Computed values

compound; symmetry; case; experiment; theory; remark; result
SnCo₂La₅; Fmmm; cobalt-site ruthenium, 1 of 8 replaced; -; HSE06; doubtful: it includes the strain energy of another functional's geometry; energy of substitution -1.49 eV
Sn2Si4C5Ge; P2; neutral Ge-on-Sn antisite, 24-atom cell, from the pure elements; -; PBEsol; -; energy of formation -0.76 eV
D024 Pd₃Ti; P6₃/mmc; titanium-site iron (site 2 of 2), 1 of 12 replaced; -; r²SCAN; -; energy of substitution 1.69 eV
Rh2Ga2Ge; P-3m1; -; -; PBEsol+DMFT; -; "largest paramagnetic-state d-shell local moment at long times 0.063 μ_B; maximum short-time (τ = 0) d-shell moment 1.168 μ_B; ratio of the quasiparticle effective mass to the band mass 1.063"
B-tantalum pentoxide(001) surface; -; 8.0 Å thick layer; -; PBEsol; -; specific surface energy 1.63 J/m²
RuAl2; Fddd; Sb substituting for Ru, 1 in 8; -; HSE06; doubtful: it includes the strain energy of another functional's geometry; energy of substitution 6.64 eV
NiCoCuO₄; Imma; oxygen-site chlorine (next to 1 Co, 1 Cu and 2 Ni), 1 of 16 replaced; -; HSE06; doubtful: it includes the strain energy of another functional's geometry; energy of substitution -1.39 eV
Co₃Fe; P3̄m1; -; -; PBEsol; -; "unit-cell parameter a 2.449 Å; cell parameter along the c axis 15.70 Å; ρ 9.472 g/cm³; mean nearest-neighbour (NN) spacing 2.406 Å; shortest interatomic contact 2.338 Å"
SnGaMgN₃; Cc; neutral gallium vacancy, 36-atom simulation cell, with respect to the elemental phases; -; HSE06; -; energy of formation 7.86 eV
Zn₈Au₃AgTi₄; I4/mmm; -; -; PBEsol; -; DOS near E_F (about ±0.4 eV) 0.873 states/eV per atom
CuMgP; P6₃mc; -; -; rev-vdW-DF2; -; calculated bandgap energy 0.40 eV
La₂GdO₃; -; (10-10) film, ~9 Å thick, indexed on the ordered crystal's axes, outermost La replaced by Lu; -; HSE06; doubtful; workfunction 3.37 eV
alpha-cristobalite SiO2; P41212; (101) surface, 12.3 Å film; SiO2 (phase not stated): mean surface energy = 0.287 J/m² (surface free energy in vacuo); r2SCAN+D4; -; specific surface energy 0.75 J/m²
CaAuP; P63/mmc; As substituting for P, 1 in 8; -; r2SCAN0; -; "calculated largest energy gap near the Fermi level 0.436 eV; calculated gap between the highest occupied and lowest unoccupied levels 0.436 eV"
Cd2ZnSe3; Imm2; As substituting for Se (next to 2 Cd and 2 Zn), 1 in 15; undoped Cd2ZnSe3 (alloy, P63mc): band gap = 1.99 eV (295 K, photoluminescence); HSE06; -; "calculated largest energy gap near the Fermi level 1.450 eV; calculated gap between the highest occupied and lowest unoccupied levels 0.000 eV"
δ-Al₃Pd₂; -; aluminum-site germanium (11-fold site), 1 of 27 replaced; -; r²SCAN; -; DOS near E_F (about ±0.4 eV) 0.224 states/eV per atom
Al₉NbTi₂; I4/mmm; -; -; r²SCAN; -; "unit-cell parameter a 3.824 Å; cell parameter along the c axis 25.75 Å"
HfTiSe3Te; P3m1; Sb substituting for Te, 1 in 4; -; LDA; doubtful: it includes the strain energy of another functional's geometry; energy of substitution 1.05 eV
ScRhPtIn; I-4m2; (100) surface, 6.4 Å film; -; HSE06; -; calculated bandgap energy 0.00 eV
LaCoC; P42/mmc; neutral C-on-Co antisite, 24-atom cell; -; r²SCAN; doubtful; "DOS near E_F (about ±0.4 eV) 0.356 states/eV per atom; spin polarization ratio near the Fermi energy -5.01 %; total magnetic moment per cell 1.474 μ_B; maximum atom-resolved spin moment 1.596 μ_B"
InCdLiTe₃; P1; -; -; r²SCAN; -; mean atomic volume 33.9 Å^3/atom
MnFe11Ir4; Pm-3m; -; -; PBEsol; -; "DOS near E_F (about ±0.4 eV) 0.905 states/eV per atom; spin polarization ratio near the Fermi energy 12.69 %; maximum atom-resolved spin moment 2.681 μ_B; ΔH_mix relative to Fe₃Ir (Fm3̄m) and Mn₃Ir (Fm3̄m) 19.39 meV per atom"
6H hexagonal perovskite Ta₂SrBa₃O₉; -; neutral barium vacancy (12-fold site), periodic cell with 30 atoms; -; optB88-vdW; -; "calculated largest energy gap near the Fermi level 3.822 eV; calculated gap between the highest occupied and lowest unoccupied levels 0.000 eV"
Mg2VO4; Fd-3m; C substituting for O, 1 in 16; -; PBEsol; -; "DOS near E_F (about ±0.4 eV) 0.278 states/eV per atom; spin polarization ratio near the Fermi energy 92.12 %; total magnetic moment per cell 2 μ_B; maximum atom-resolved spin moment 0.650 μ_B"
InB₂P₂As(112̄0) surface; P3m1; 5.2 Å thick layer; -; HISS; -; calculated direct band gap 0.937 eV
Co₆Ti₅Sc; Immm; neutral scandium-on-cobalt antisite (next to 6 Co, 1 Sc and 7 Ti), periodic cell with 24 atoms; -; r2SCAN+rVV10; -; "DOS near E_F (about ±0.4 eV) 0.696 states/eV per atom; spin polarization ratio near the Fermi energy 33.37 %; total magnetic moment per cell 6.559 μ_B; maximum atom-resolved spin moment 1.342 μ_B"
Zr₃Se₄Te₂; -; sheet; -; PBEsol; -; DOS near E_F (about ±0.4 eV) 0.200 states/eV per atom
Sn₂PdPt₃La₂; P3m1; -; -; rSCAN; -; DOS near E_F (about ±0.4 eV) 0.566 states/eV per atom
K₂AsOF₅; I4mm; -; -; OFR2; -; effective mass of electrons 0.81 mₑ
ordered HfS₁.₅Se₀.₅; P3m1; -; -; HSE06+D3(BJ); -; "calculated largest energy gap near the Fermi level 1.358 eV; calculated gap between the highest occupied and lowest unoccupied levels 1.358 eV"
Y2AuZn; P4/mmm; Ag substituting for Au, 1 in 8; -; PBEsol; -; DOS near E_F (about ±0.4 eV) 0.746 states/eV per atom
GaMgSrGe₂(100) surface; I4̄m2; 6.5 Å thick layer; -; HSE12s; -; workfunction 3.78 eV